First-principles data

PbRhS in P2₁/c by DFT-r2SCAN → density 9.493 g/cm³, mean distance to the nearest neighbour 2.471 Å, lattice constant a 6.403 Å, lattice constant b 6.307 Å, lattice constant c 6.430 Å, β of the conventional cell 112.8 °
MnNiRhTa in I4̄m2 by DFT-PBEsol → density 12.54 g/cm³, mean distance to the nearest neighbour 2.640 Å, lattice constant a 3.733 Å, lattice constant c 7.556 Å, mean distance from the Ni site to its 12 nearest neighbours 2.650 Å
PdPt₆ in R3̄m by DFT-r2SCAN → density 19.62 g/cm³, mean distance to the nearest neighbour 2.707 Å, lattice constant a 4.437 Å, lattice constant c 19.02 Å, mean distance from the Pt site to its first shell of neighbours 2.800 Å
Br₄CsIn₂Rb in C2, ordering with C2 symmetry, 67% of pairs unlike by DFT-r2SCAN → density 3.945 g/cm³, mean distance to the nearest neighbour 3.089 Å, lattice constant a 23.84 Å, lattice constant b 9.356 Å, lattice constant c 8.731 Å, β of the conventional cell 95.59 °
Sc2BiSe in Pmmn by DFT-r2SCAN → density 6.618 g/cm³, mean distance to the nearest neighbour 2.787 Å, lattice constant a 4.018 Å, lattice constant b 5.774 Å, lattice constant c 8.171 Å, mean distance from the Bi site to its 6 nearest neighbours 2.955 Å
lithium tetrachlorogallate in I4̄ by DFT-PBEsol → density 2.233 g/cm³, mean distance to the nearest neighbour 2.239 Å, lattice constant a 5.719 Å, lattice constant c 9.932 Å, mean distance from the Li site to its 4 nearest neighbours 2.385 Å
Cu₃FeZr₄ in Pmmm by DFT-PBEsol → density 7.720 g/cm³, mean distance to the nearest neighbour 2.722 Å, lattice constant a 3.159 Å, lattice constant b 4.579 Å, lattice constant c 9.093 Å, mean distance from the Zr site to its first shell of neighbours 2.923 Å
BaBiCuS₃ in Cmcm by DFT-r2SCAN → density 5.810 g/cm³, mean distance to the nearest neighbour 2.581 Å, lattice constant a 4.083 Å, lattice constant b 13.48 Å, lattice constant c 10.51 Å, mean distance from the S site to its first shell of neighbours 2.531 Å
CsSbF4 in C2 by DFT-r2SCAN → density 4.223 g/cm³, mean distance to the nearest neighbour 2.162 Å, lattice constant a 7.972 Å, lattice constant b 4.954 Å, lattice constant c 6.852 Å, β of the conventional cell 106.0 °
YInPbCl6 in P312 by DFT-HSE06 → density 3.311 g/cm³, mean distance to the nearest neighbour 2.744 Å, lattice constant a 7.303 Å, lattice constant c 6.770 Å, mean distance from the Y site to its 6 nearest neighbours 2.647 Å
S₄Se₂Te₂V₃W in P3m1 by r²SCAN+D3(BJ) → density 6.050 g/cm³, mean distance to the nearest neighbour 2.469 Å, lattice constant a 3.300 Å, lattice constant c 51.09 Å, mean distance from the V site to its 6 nearest neighbours 2.506 Å
HOSeYb in P2₁/m by DFT-r2SCAN → density 7.077 g/cm³, mean distance to the nearest neighbour 1.738 Å, lattice constant a 5.599 Å, lattice constant b 3.918 Å, lattice constant c 6.316 Å, β of the conventional cell 114.3 °
PtS₄Zr in P1̄ by HSE06+D3 → density 5.344 g/cm³, mean distance to the nearest neighbour 2.417 Å, lattice constant a 8.516 Å, lattice constant b 8.624 Å, lattice constant c 9.065 Å
C₃N₃Ta₄V₂ in P3m1 by DFT-r2SCAN → density 12.01 g/cm³, mean distance to the nearest neighbour 2.173 Å, lattice constant a 2.936 Å, lattice constant c 16.74 Å, mean distance from the Ta site to its 6 nearest neighbours 2.225 Å
B2Al4P3Sb3 in P-4m2 by DFT-r2SCAN → density 3.828 g/cm³, mean distance to the nearest neighbour 2.324 Å, lattice constant a 3.864 Å, lattice constant c 17.07 Å, mean distance from the B site to its 4 nearest neighbours 2.264 Å
ScW5 in C2/m by DFT-r2SCAN → density 16.21 g/cm³, mean distance to the nearest neighbour 2.725 Å, lattice constant a 10.20 Å, lattice constant b 3.181 Å, lattice constant c 6.424 Å, β of the conventional cell 108.6 °
GeS₂Sn in R3̄m by DFT-r2SCAN → density 4.829 g/cm³, mean distance to the nearest neighbour 2.784 Å, lattice constant a 3.950 Å, lattice constant c 39.01 Å, mean distance from the S site to its 6 nearest neighbours 2.802 Å
AsB₃Ga₄N₆ in R3m by DFT-r2SCAN → density 5.453 g/cm³, mean distance to the nearest neighbour 1.743 Å, lattice constant a 3.071 Å, lattice constant c 52.60 Å, mean distance from the As site to its 3 nearest neighbours 1.962 Å
La₂Nb₂O₉Sr in I4/mmm by DFT-HSE06 → density 5.930 g/cm³, mean distance to the nearest neighbour 2.106 Å, lattice constant a 3.940 Å, lattice constant c 25.09 Å, mean distance from the Sr site to its 12 nearest neighbours 2.761 Å
Cd3Hg3SSe5 in Cm by DFT-HSE06 → density 6.585 g/cm³, mean distance to the nearest neighbour 2.632 Å, lattice constant a 22.50 Å, lattice constant b 4.331 Å, lattice constant c 7.070 Å, β of the conventional cell 90.02 °
Hg₆S₅Te in R3 by DFT-r2SCAN → density 7.483 g/cm³, mean distance to the nearest neighbour 2.584 Å, lattice constant a 7.396 Å, lattice constant c 20.96 Å, mean distance from the Hg site to its 4 nearest neighbours 2.622 Å
C6H3Cl3 in C2/c by HSE06+D3 → density 1.645 g/cm³, mean distance to the nearest neighbour 1.315 Å, lattice constant a 9.538 Å, lattice constant b 11.36 Å, lattice constant c 7.213 Å, β of the conventional cell 110.4 °
S₃Se₅Sn₄ in Pm by r²SCAN+D3(BJ) → density 5.294 g/cm³, mean distance to the nearest neighbour 2.631 Å, lattice constant a 6.511 Å, lattice constant b 3.766 Å, lattice constant c 12.53 Å, β of the conventional cell 99.61 °
CrB-type GaLa by DFT-r2SCAN → density 6.177 g/cm³, mean distance to the nearest neighbour 2.931 Å, lattice constant a 4.599 Å, lattice constant b 11.48 Å, lattice constant c 4.250 Å, mean distance from the Ga site to its 9 nearest neighbours 3.130 Å; vs lab value: a = 4.493 Å (on the paper's own axes)